ordered Cs0.5Li0.5Cl (P4/nmm)
functional: optPBE-vdW
volume per atom: 28.8 A^3/atom

ordered Sn0.25Ge0.125Si0.625 (P-42m), +3% uniaxial strain parallel to [110]
functional: PET-MAD-S 1.6 (machine-learned potential)
volume per atom: 24.2 A^3/atom

Mg2RuGa3 (R-3m), -1% equibiaxial strain in (0001)
functional: GGA-PBEsol
volume per atom: 16.0 A^3/atom

MgCN2 (P63/mmc), at p = 1.5 GPa
functional: GGA-PBEsol
frequency of the lowest Γ-point optical mode (negative values denote imaginary frequencies): 14.70 1/cm
Tr(κ_L)/3 at room temperature: 21.70 W/(m K)
κ_ph(300 K) perpendicular to the c axis: 22.28 W/(m K)
lattice thermal conductivity κ_L along c at room temperature: 20.52 W/(m K)
lattice thermal conductivity (κ_xx + κ_yy + κ_zz)/3 at room temperature with one isotope per element: 22.27 W/(m K)

ScLiS2 (P3m1)
functional: HISS+SOC
calculated E_g^dir: 4.342 eV

HfTiWPd (P4mm)
functional: r²SCAN
bulk resistivity × MFP, basal plane: 9.313 10⁻¹⁶ Ω m²
product of resistivity and electron mean free path along the c direction: 19.61 10⁻¹⁶ Ω m²

RuCu3 (P-6m2)
functional: HISS+SOC
remark: doubtful
avg. Fermi velocity v_F: 6.302 10⁵ m/s

Cd5Se2Te3 (R3m)
functional: HSE
calculated band gap: 1.07 eV
measured: CdSe0.4Te0.6 (alloy): band gap 1.32 eV (minimum of gap versus composition)

BaSrCa2Pt (P4/mmm)
functional: r2SCAN-L
ΔH_f: -0.45 eV per atom

Na3TaSSe3 (R3m)
functional: r²SCAN
volume per atom: 44.1 A^3/atom

BaTa2O6 (P4/mmm)
functional: LC-ωPBE
calculated E_g^dir: 9.309 eV
measured: BaTa2O6 (tetragonal, P4/mbm): band gap 3.8 eV

Ga2Te5 (C2/m)
functional: rVV10
volume per atom: 32.9 A^3/atom

ScRh3C (Pm-3m)
functional: GAM
volume per atom: 13.7 A^3/atom

AgAlO2 (P63/mmc), +3% uniaxial strain along [0001], other dimensions held
functional: HISS
calculated band gap: 3.26 eV
measured: unstrained AgAlO2 (Pna21): band gap 2.83 eV

CoPt2Ni (P2/m)
functional: SevenNet-l3i5 (machine-learned potential)
frequency of the lowest Γ-point optical mode (negative values denote imaginary frequencies): 28.08 1/cm

inverse Heusler Fe2CoSi (F-43m), -0.75% biaxial strain in the (001) plane
functional: SCAN+rVV10
volume per atom: 10.5 A^3/atom